Calculated properties

optPBE-vdW run on RuInF6 (ruthenium indium fluoride) [R-3m, no. 166] (remark: not the ground state) finished: largest local magnetic moment (spin contribution) = 2.010 Bohr magnetons
HSE06 run on CrGaB2O6 [R-3, no. 148] finished: largest local magnetic moment (spin contribution) = 2.880 Bohr magnetons
PBEsol run on ErPtO2 (erbium platinum oxide) [R-3m, no. 166] finished: largest local magnetic moment (spin contribution) = 2.787 Bohr magnetons
HSE06 run on Cu2MnSiS3Se [Cm, no. 8], at p = 5 GPa finished: largest local magnetic moment (spin contribution) = 4.440 Bohr magnetons
SOGGA run on K2NaUBr6 (potassium sodium uranium bromide) [Fm-3m, no. 225] finished: largest local magnetic moment (spin contribution) = 2.882 Bohr magnetons
r²SCAN+SOC run on Sc4TiTe3 [Pm-3m] (remark: doubtful) finished: largest local magnetic moment (spin contribution) = 1.790 Bohr magnetons
PBE0 run on trippkeite CuAs2O4 finished: largest local magnetic moment (spin contribution) = 0.742 Bohr magnetons
B1WC run on NiSeO3 [Pnma], -4.5% biaxial strain in the (001) plane (remark: not the ground state) finished: largest local magnetic moment (spin contribution) = 1.689 Bohr magnetons [experiment: unstrained NiSeO3 (Pnma): ordered moment 2.11 μB (for Ni, 2.3 K, neutron powder diffraction)]
PBE+U run on K3NaCr2F12 [P-4m2] finished: largest local magnetic moment (spin contribution) = 2.000 Bohr magnetons
HSE06 run on RbMnCl3 (rubidium manganese chloride) [P4/mbm, no. 127], 120° spiral magnetic order finished: largest local magnetic moment (spin contribution) = 4.574 Bohr magnetons, energy relative to the ferromagnetically initialized state = -20.96 meV per Mn atom [experiment: RbMnCl3 (phase not stated): ordered moment 4.2 μB (for Mn, 4.2 K, from (102) magnetic line, neutron diffraction)]
sX-LDA run on Ca3FeNb2O9 (calcium iron niobium oxide) [P-3m1, no. 164] finished: largest local magnetic moment (spin contribution) = 4.417 Bohr magnetons
r2SCAN run on TiRhCoGe (titanium rhodium cobalt germanide) [R3m, no. 160], (0001) plane strained biaxially by -1.6% finished: largest local magnetic moment (spin contribution) = 1.536 Bohr magnetons
r2SCAN run on Rb2AgCrI6 (rubidium silver chromium iodide) [P-3m1, no. 164], ferromagnetic (10-10) planes stacked antiferromagnetically finished: largest local magnetic moment (spin contribution) = 3.234 Bohr magnetons, energy difference ΔE relative to the ferromagnetically initialised solution = -3.57 meV per Cr atom
LDA run on Tb2O2S [I4/mmm, no. 139] finished: largest local magnetic moment (spin contribution) = 5.870 Bohr magnetons [experiment: Tb2O2S (P-3m1): ordered moment 8.36 μB (for Tb, 1.5 K)]
r²SCANh run on Na2MnF6 (sodium manganese fluoride) [P-31m, no. 162], ferromagnetic (10-10) planes stacked antiferromagnetically finished: largest local magnetic moment (spin contribution) = 2.620 Bohr magnetons, total energy relative to the ferromagnetically initialized calculation = -0.07 meV per Mn atom
HSE06 run on NiTiO3 (nickel titanium oxide) [R3, no. 146] finished: largest local magnetic moment (spin contribution) = 1.707 Bohr magnetons [experiment: NiTiO3 (R-3): ordered moment 2.25 μB (for Ni)]